How well do first-principles methods describe C10H12Ag2N2O6S8 (P21/c)?

Volume
- calculated, r2SCAN+rVV10: 12.43 Å³/atom
- expt.: 13.14 Å³/atom (293 K, diffraction)